Calculations on Cd2Zn2S3Se in R3m, rhombohedral with Stillinger-Weber (force field) yield a volume per atom of 23 Å³/atom.

With r²SCAN+D3(BJ), we obtain for Ti3V3C5N in P4/mmm, tetragonal a volume per atom of 9 Å³/atom.

Calculations on In3GaAsPSb2 in Cm, monoclinic (under biaxial strain of -1% in the (001) plane) with DFT (r2SCAN) yield a volume per atom of 29 Å³/atom.

With MACE-MPA-0 (machine-learned potential), we obtain for TiNbWCu in Pmmm a volume per atom of 15 Å³/atom.

With r²SCAN-L, we obtain for Ga2AlBP4 in I-42m, tetragonal a volume per atom of 18 Å³/atom.

Calculations on CaZn2O3 in P31m, trigonal with DFT (r2SCAN) yield a volume per atom of 13 Å³/atom.

Calculations on WAl in P4/mmm, tetragonal with rMS-RPBEl yield a volume per atom of 15 Å³/atom.

Calculations on BeO in F-43m with SevenNet-l3i5+D3(BJ) (machine-learned potential) yield a volume per atom of 7 Å³/atom. Experiment gives BeO (P63mc) a volume of 6.90 Å³/atom (diffraction).

Calculations on Cd6S2Te3Se in P1, triclinic with DFT (r2SCAN) yield a volume per atom of 31 Å³/atom.

With DFT (r2SCAN), we obtain for Pb5Se4Te in R-3m, rhombohedral (at 4 gigapascals) a volume per atom of 28 Å³/atom.

Calculations on K2Na4BiAs in Pmm2, orthorhombic with PET-MAD-S 1.6 (machine-learned potential) yield a volume per atom of 32 Å³/atom.

Calculations on SrZrP2O8 in P-3 with DFT (PBEsol) yield a volume per atom of 14 Å³/atom.